At the PBEsol level, PtNiGe2 (P21/m) (+1.5% biaxial strain in the (001) plane) shows a V/N of 15 A^3/atom.
At the r2SCAN level, GeSi2O6 (C222) (+1% uniaxial strain along [100]) shows a V/N of 15 A^3/atom.
At the PET-OMat-S (machine-learned potential) level, CoFe2O4 (Fd-3m) (-3% biaxial strain parallel to (001)) shows a V/N of 11 A^3/atom.
According to MACE-MPA-0 (machine-learned potential), Ga2AlInN2As2 (P3m1) has a V/N of 18 A^3/atom.
At the rigid-ion Morse (force field) level, Cu2O (Pn-3m) (+0.8% biaxial strain parallel to (110)) shows a V/N of 13 A^3/atom. Experimentally, unstrained Cu2O (Pn-3m) has a volume of 12.97 Å³/atom (diffraction).
According to PBE, V2Te3 (R-3) (-1% biaxial strain in the (0001) plane) has a V/N of 25 A^3/atom.
According to SevenNet-0 (machine-learned potential), ClNPb2 (R-3m) has a V/N of 23 A^3/atom.
At the MACE-MPA-0+D3(BJ) (machine-learned potential) level, Lu2InGaSe6 (P-6m2) shows a V/N of 26 A^3/atom.